| compound | space group | method | remark | result | experiment |
|---|---|---|---|---|---|
| Sr(OH)2 | Pnma | AM05 | - | lattice constant a 9.914 Å; lattice constant b 3.914 Å; lattice constant c 5.965 Å | - |
| Yb | Fm-3m, No. 225 | optB86b-vdW | - | lattice constant a 5.098 Å | a = 5.46 Å (fcc, 298 K) |
| Cr2AlC MAX phase | P63/mmc | MS2 | - | longitudinal speed of sound 8.07 km/s; transverse speed of sound 5.00 km/s; Debye temperature 733 K | longitudinal speed of sound 7.215 km/s (polycrystal, ultrasonic speeds of sound), transverse speed of sound 4770 m/s (211 MAX phase), Debye temperature 644 K (polycrystal, from elastic constants, ultrasonic speeds of sound) |
| europium zinc phosphide (EuZn2P2) | P-3m1, No. 164 | LAK | - | magnetic moment 1.4 μB per atom | saturation moment per atom 1.4 μB (trigonal anti-La2O3 (CaAl2Si2) type, single crystal, in a saturating field, magnetisation versus field) |
| Ru2Si3 | Pbcn | hybrid DFT (HSE06) | - | calculated least direct gap 1.14 eV | band gap 1.04 eV (orthorhombic, single crystal, from electrical measurements) |
| intermetallic LaNi | Cmcm, No. 63 | B3LYP | - | lattice constant a 3.872 Å; lattice constant b 11.282 Å; lattice constant c 4.410 Å | a = 3.907, b = 10.81, c = 4.396 Å (on the paper's own axes) |
| rocksalt OV | - | r2SCAN+rVV10 | - | volume 10 Å³ per atom | volume 8.74 Å³/atom (diffraction) |
| parawollastonite-type CdO3Si | - | revPBE+D3 | - | volume 13 Å³ per atom | volume 12.62 Å³/atom (293 K, diffraction) |
| AgAsSe2 | R-3m, No. 166 | RPBE | - | formation energy 0.0 eV per atom | AgAsSe2 (phase not stated): formation enthalpy -54.4 kJ/mol, or -0.141 eV/atom (298 K, EMF) |
| cadmium chloride (CdCl2) | R-3m, No. 166 | RPBE | it relaxed far from the starting structure; the highest of several in any direction | LO phonon at Γ 211 cm⁻¹ | - |
| wurtz-stannite Cu2MgS4Si | - | vdW-DF-cx | - | formation energy -0.7 eV per atom | - |
| B4C | Cm, No. 8 | DFT (r2SCAN) | - | formation energy -0.1 eV per atom | B4C (R-3m): formation enthalpy -71 kJ/mol (298 K) |